Within r2SCAN, YHf2Ru3 (P4/mmm) is found to have a formation energy per atom of -0.70 eV atom⁻¹.

Within Boltzmann equation in r²SCAN, with Ho's mass set to 88.9, Ho3ScO6 (R-3) (temperature: 300, mass of: Ho, mass: 88.9) is found to have a wave-like tunneling fraction of the lattice thermal conductivity at 300 K from the Boltzmann transport equation in r2SCAN with the mass of one element altered of 3.67 %, a relative weight of four-phonon processes in the scattering of heat-conducting phonons at 300 K after changing the mass of one atomic species (r2SCAN Boltzmann transport) of 2.1 %, a mean free path Λ50 at which the normalized cumulative κ_lat reaches 0.5 (r²SCAN BTE, one element's mass modified, T = 300 K) of 98.2 nm, a BTE-calculated LTC along the a axis at 300 K using r2SCAN with one element assigned a different mass of 13.67 W m-1 K-1, a r2SCAN lattice thermal conductivity κ_lat in the b direction at 300 K from the Boltzmann transport equation with one element's mass altered of 13.67 W m-1 K-1 and a κph ∥ c (300 K, phonon BTE, DFT-r2SCAN, modified mass for one element) of 12.57 W m-1 K-1.

Within r²SCAN+D4, from the optical spectrum, titanium(III) oxyfluoride (TiOF) (P4/mmm) is found to have a free-carrier plasma energy of 4.89 eV.

Within r2SCAN, SnTaO3 (C2) is found to have a cell volume per atom of 16.7 A^3/atom. When SnTaO3 (Pm-3m) is measured, the volume is 11.68 Å³/atom (diffraction).

Li8Cd3 (R-3m) was studied in r2SCAN, where its formation energy per atom equals -0.18 eV atom⁻¹.

Within ensemble Monte Carlo (on r²SCAN's valleys corrected by HSE06, with an input set by hand), chalcopyrite MgSnP2 (bands: hse06, direction: fastest, kelvin: 300, field: 100, length: 50, height: 0.55, mass: 0.115) (remark: with an input chosen by hand) is found to have a maximum of the electron velocity–field curve of 2.031 10⁷ cm/s, an electric field to reach 90% of the maximum electron drift velocity of 15 kV/cm, an electric field at peak electron drift velocity of 21 kV/cm, a drop in electron drift velocity from its peak to its value at twice the peak field of 35 %, a v_drift (electrons, F = 100 kV/cm) of 0.78 10⁷ cm/s and an ensemble-averaged electron energy at a field strength of 100 kV/cm of 0.569 eV.

Within r2SCAN, the (11-21) surface plane of TmMgGa (P-62m) is found to have an E_surf of 1.24 J m⁻².

Ca2InN (Cmcm) was studied in r2SCAN, where its r2SCAN square-wire resistivity ρ (w = 8 nm, T = 300 K, any SOC correction included) equals 81.3 μΩ cm, its τ_Drude (300 K, r2SCAN, SOC-corrected where applicable) equals 5.9 fs, its phonon-limited resistivity at 77 K from the Ziman formula (r2SCAN, including any spin-orbit correction) equals 23.36 μΩ cm, its plasma frequency ωp (r²SCAN, with any spin-orbit correction) equals 2.84 eV, its phonon-limited temperature coefficient of resistivity α (300 K) equals 0.344 % per K and its resistivity anisotropy ρ_max/ρ_min (r2SCAN, with any spin-orbit correction) equals 45.63.

TbCoB (P4/nmm) was studied in r2SCAN, where its cell volume per atom equals 15.8 A^3/atom.

Within an optimally tuned hybrid (PBE-based), chalcopyrite BeGeP2 is found to have a tuned short-range exact-exchange mixing parameter of 21.6 % and a spread of the Wannier function used for tuning of 1.70 Å².

Within r2SCAN, CoTa6C3S6 (C2/m) is found to have a bulk modulus K of 120 GPa.

Within r2SCAN, Ti3N2 (R-3c) is found to have a r2SCAN square-wire resistivity ρ (w = 8 nm, T = 300 K, any SOC correction included) of 50.1 μΩ cm, a τ_Drude (300 K, r2SCAN, SOC-corrected where applicable) of 12.6 fs, a phonon-limited electrical resistivity at 77 K from the Ziman formula of 2.95 μΩ cm, a plasma frequency ωp (r²SCAN, with any spin-orbit correction) of 2.93 eV, a (1/ρ)(dρ/dT) of the phonon-limited resistivity at 300 K in r2SCAN with any SOC correction of 0.443 % per K and a resistivity anisotropy ρ_max/ρ_min (r2SCAN, with any spin-orbit correction) of 1.47.

Within r2SCAN, NaLaSiO4 (Pnma) is found to have a ρ of 4.52 g/cc, an energy relative to the most stable decomposition products of 7 meV per atom and a cohesive energy of 6.17 eV atom⁻¹.

Within DD-RSH-CAM with spin-orbit coupling, chalcopyrite magnesium germanium arsenide is found to have a theoretical Eg of 1.64 eV.

inverse spinel nickel ferrite (Imma) was studied in r²SCAN+U (remark: without scattering by spins), where its κL along a at 300 K (BTE, r2SCAN+U) equals 29.95 W m-1 K-1, its lattice thermal conductivity along the b axis at 300 K (BTE, r2SCAN+U) equals 29.57 W m-1 K-1, its r²SCAN+U Boltzmann transport lattice thermal conductivity κ_lat along [001] at 300 K equals 27.84 W m-1 K-1, its lattice thermal conductivity along the most conductive direction at 300 K (BTE, r2SCAN+U) equals 29.95 W m-1 K-1 and its κl,avg (300 K, isotopically pure, BTE, r²SCAN+U) equals 29.41 W m-1 K-1. Measurements on NiFe2O4 (Fd-3m) find a thermal conductivity of 12.3 W/(m K) (polycrystal, 93.3% dense, 300 K, laser flash diffusivity).

Zr2CoCuSn2 (P3m1) was studied in r2SCAN, where its total magnetic moment per atom equals 0.00 μB/atom.